DFT results

| Formula | Symmetry | Case | Theory | Remark | Result | experiment |
|---|---|---|---|---|---|---|
| Ga3InP4 | P3m1 | (10-10) in-plane biaxial strain of -1% | HSEsol | - | calculated smallest direct gap 1.563 eV | - |
| Cl2FI | P-1 | - | HISS+SOC | - | calculated smallest direct gap 3.575 eV; hole mass (harmonic mean over directions) 3.851 m_e | - |
| GaInPSb | P3m1 | - | SCAN | - | calculated smallest direct gap 0.238 eV | - |
| RbKLu2P2O | I4mm | on the lattice of RbKSc2P2O | HSE06 hybrid DFT | - | calculated smallest direct gap 0.912 eV | - |
| Ge9Si7 | P3m1 | - | HSE06 hybrid DFT | - | calculated smallest direct gap 1.154 eV | - |
| InSb3S2Te4 | Pm | +1% biaxial strain in the (001) plane | HSE06+D3 | - | calculated smallest direct gap 1.079 eV; energy relative to the unstrained cell 1.225 meV/atom; mean in-plane stress, positive in tension 0.663 GPa | - |
| As2K2Pb | Ibam | - | mTASK | - | calculated smallest direct gap 1.445 eV | - |
| HfO2 | Pca21 | - | OFR2 | - | calculated smallest direct gap 4.672 eV | HfO2 (monoclinic, P21/c): smallest direct gap 5.61 eV (powder, 300 K, diffuse reflectance) |
| sinoite (N2OSi2) | - | applied [100]–[001] shear of +1.2% | M08-HX | - | calculated smallest direct gap 8.267 eV | - |
| MgZn2InGaO6 | Pm | - | PBE0@PBE | - | calculated smallest direct gap 3.463 eV | - |
| C10H6N4O4 | Fmmm | at 1 GPa | HSE03 | - | calculated smallest direct gap 2.674 eV | - |
| KN2P | Fd-3m | - | DFT-LDA | - | calculated smallest direct gap 2.300 eV | - |
| BaPb2Sc4O9 | R-3m | - | RS-DDH | - | calculated smallest direct gap 3.575 eV | - |
| AlBaCuS3 | Cmcm | - | GGA-PBEsol | - | calculated smallest direct gap 0.707 eV | - |
| O6Pb2ScTa | P4/mbm | uniaxially strained by -3% along [100], zero transverse strain | sX-LDA | - | calculated smallest direct gap 2.308 eV | - |
| CuO4RbW | I-4 | (001) in-plane biaxial strain of -1.5% | DD-r2SCANH | - | calculated smallest direct gap 4.655 eV | - |
| BaBiCuTe3 | Cmcm | at the lattice parameters of BaYCuTe3 | HSE06 hybrid DFT | - | calculated smallest direct gap 1.703 eV; median energy of the optical transitions 3.815 eV | - |
| BeCdSe4Ti | I-4 | - | GGA-PBEsol | - | calculated smallest direct gap 1.471 eV | - |
| Br4Li2Mg | Cmmm | - | HSE06 hybrid DFT | - | calculated smallest direct gap 5.840 eV | - |
| C4H9PO4Se | Pc | - | r2SCAN+D3(BJ)-ATM | - | calculated smallest direct gap 4.172 eV | - |
| ZrTi2SeS5 | Cm | - | HSE12 | - | calculated smallest direct gap 1.724 eV | - |
| BiSbSe4 | P-1 | - | HSE06+D3 | - | calculated smallest direct gap 1.278 eV; hole mass (harmonic mean over directions) 0.753 m_e | - |
| Mg3S2Te3Zn2 | Imm2 | - | HSE06 hybrid DFT | - | calculated smallest direct gap 2.386 eV | - |
| delafossite AgAlO2 | R-3m | +1.5% uniaxial strain along [11-20] | HLE16 | - | calculated smallest direct gap 3.227 eV | - |
| AgAl2CuS4 | I-42m | (001) in-plane biaxial strain of +1% | GGA-PBEsol | - | calculated smallest direct gap 1.227 eV | - |
| LaScO3 | Imma | on the lattice of LaYO3 | HSE06 hybrid DFT | - | calculated smallest direct gap 5.179 eV | unstrained LaScO3 (Pnma): band gap 6.0 eV (onset of optical conductivity) |
| Ge2S3Se | - | isolated sheet | DFT-LDA | doubtful: the gap is so narrow that the bands may be crossed or inverted | calculated smallest direct gap 0.216 eV | - |
| Cd2HgSe3 | Imm2 | - | r2SCAN meta-GGA | - | calculated smallest direct gap 0.419 eV | - |
| AgAlInLiS4 | I-4 | - | evGW0@r2SCAN | - | calculated smallest direct gap 3.520 eV | - |
| Cd2MgTe3 | Cc | uniaxially strained by +1% along [010], zero transverse strain | HSE06 hybrid DFT | - | calculated smallest direct gap 2.029 eV; hole mass (harmonic mean over directions) 0.299 m_e; energy relative to the unstrained cell 0.528 meV/atom; uniaxial stress, positive in tension 0.605 GPa | - |
| AsGa5S3Sb2 | Pmm2 | - | HISS | - | calculated smallest direct gap 1.269 eV | - |
| Al2Te3 | I41md | - | GW (G0W0@r2SCAN) | - | calculated smallest direct gap 3.171 eV | Al2Te3 (wurtzite, P63mc): optical gap 2.2 eV (300 K) |